Simulation summary

Compound, Symmetry, System, Method, Remark, Net moment [μB per atom], experiment
L10 FePd, P4/mmm, -, WC, -, 1.62, "FePd (alloy, Fm-3m): saturation moment per atom 1.685 μB (magnetic induction)"
FePtPd2Ni4, #25, -0.5% biaxial strain in the (010) plane, PBEsol, -, 0.79, -
HfVO4, #4, spins alternating (010) planes, LDA, -, 0.05, -
Cr2GeO4F2, #62, -, r2SCAN, not the ground state, 0.67, -
GdPt2C, #180, -, PBE+U, -, 1.77, -
PdCo5, #187, -, PBE, -, 1.44, -
NaFe3Ir4O12, #71, -, PBE+U, -, 0.15, -
TbY2O4Cl, #123, at 3 GPa, PBE, -, 0.76, -
TiPtSe2Te2, #164, -, r²SCAN+rVV10, -, 0.05, -
CdFe2TiO6, R3, -, PBE+U, -, 0.00, -
FePtNi2, #187, -, LDA, -, 1.03, -
BaTi2HfO6, #155, at 3 GPa, PBE, -, 0.14, -
VSe2, -, isolated sheet, PW91, doubtful, 0.21, -
Sr2MnFeO6, #123, -, LDA+U, -, 0.72, -
Fe2CoPtNi4, #25, -, PBEsol, -, 1.29, -
CuNiCl4, #65, on the lattice of CuFeCl4, PBEsol, -, 0.18, -